Formula & Space group & System & Theory & Remark & Result & observed \\
\hline
Al1 As5 B1 Ga3 & Imm2 & - & PET-OMAD-S (machine-learned potential) & - & bulk modulus 74 GPa & - \\
C4 Ca1 N4 Pb1 S4 & C2 & - & DFT-PBEsol & - & computed bandgap 2.69 eV & - \\
Hf3 Nb5 Ru4 & I4/mmm & ε_[001] = +1%, uniaxial & r2SCAN+D3(BJ)-ATM+SOC & - & average DOS within approximately ±0.4 eV of the Fermi level 0.696 states/eV per atom; strain energy 0.544 meV/atom; σ_uniaxial (tensile > 0) 1.197 GPa & - \\
InB4PSb2As2 & P1 & - & GW (G0W0 from HSE06) & - & computed bandgap 1.57 eV & - \\
Al3 Ga1 In4 Sb8 & P4̄m2 & - & PET-OMat-S (machine-learned potential) & - & volume per atom 33.2 A^3/atom & - \\
ilmenite-type NiTiO₃ & - & - & DFT-PBEsol & not the ground state & volume per atom 9.8 A^3/atom & volume 10.08 Å³/atom (diffraction) \\
Au1 In2 Pd1 & Immm & - & optPBE-vdW & - & average DOS within approximately ±0.4 eV of the Fermi level 0.313 states/eV per atom & - \\
As1 Au1 Sr2 & R3m & - & PBEsol+D3(BJ) & - & ΔEf -0.79 eV/atom & - \\
Ba2Cu2SSe2 & C2/m & - & MS2 & doubtful: it includes the strain energy of another functional's geometry & ΔEf -1.24 eV/atom & - \\
F8 Hf1 Sn2 & C2/m & - & DFT-HSE06 & doubtful: it includes the strain energy of another functional's geometry & ΔEf -3.02 eV/atom & - \\
Ag2 Cd1 Ge1 Se2 Te2 & C2 & - & HISS & - & computed lowest direct bandgap 1.134 eV & - \\
C1 Hf1 N3 Nb3 & Pm3̄m & - & r2SCAN-L & - & volume per atom 11.1 A^3/atom & - \\